Computed values

According to PBEsol, PtPdTe2Se2 [P3m1] (+3% uniaxial strain along [11-20]) has a mean lateral strain ε_lat of -1.078 %.

At the PBE level, hexagonal TaN (tantalum mononitride) [P6₃/mmc, No. 194] shows a C13 of 170.1 GPa, a C33 of 634.1 GPa and a C44 of 208.7 GPa.

As measured, SnO2 (P42/mnm) has a = 4.72, c = 3.17 Å and a density of 7 g/cm³ (tetragonal). According to PBEsol, rutile stannic oxide [P4₂/mnm, No. 136] has a cell length a of 4.771 angstrom, a length of lattice vector c of 3.213 angstrom, a volumetric mass density of 6.844 g/cm^3, an average distance from each atom to its closest neighbor of 2.066 angstrom, a shortest bond length from O to its first coordination sphere of 2.066 angstrom and a d_max from O to its first coordination shell of 2.071 angstrom.

According to RPBE, InSc2BN4 [Cm] (-1.5% biaxial strain in the (010) plane) (remark: doubtful: it relaxed to a cell whose proportions differ from the given one's by over 8%) has a harmonic average of the effective mass of holes over crystal directions of 1.113 m_e, an E_strain of 1.860 meV atom⁻¹ and a mean in-plane stress σ∥ (positive = tensile) of -1.150 GPa.

According to PBE+D3(BJ), tetragonal Cd₅S₂SeTe₂ [I-4m2, No. 119] has a calculated band gap of 0.38 eV.

Measurements on SrHfO3 (Pnma) find a band gap of 6.1 eV (film, spectroscopic ellipsometry). At the PBE0@PBE level, SrHfO3 [Pnma] shows a calculated lowest direct band-gap energy E_dir of 6.813 eV.

At the PBEsol level, orthorhombic KTlAl₂H₈ [Cmmm, No. 65] shows a volume per atom of 11.2 Å^3/atom.

At the B3LYP level, SrGaSn [P63/mmc] shows a calculated band gap of 0.00 eV.

At the PBE level, trigonal K₅Ag₃ [P3m1, No. 156] shows a volume per atom of 52.3 Å^3/atom.

When unstrained GdAlO3 (Pnma) is measured, the volume is 10.38 Å³/atom (295 K, diffraction). According to MACE-MPA-0+D3(BJ) (machine-learned potential), GdAlO3 [R-3c] (+3% uniaxial strain along [1-100]) has a volume per atom of 10.5 Å^3/atom.

According to r²SCAN+D3(BJ), cubic CsBr (cesium bromide) [F-43m, No. 216] has an energy relative to the rock-salt phase of 154.4 meV atom⁻¹.

According to PET-OMAD-S (machine-learned potential), trigonal CdHgTe₂ [P3m1, No. 156] (under uniaxial strain of +1% in the [11-20] direction) (remark: without LO-TO splitting) has a top zone-centre optical mode of 142 cm-1.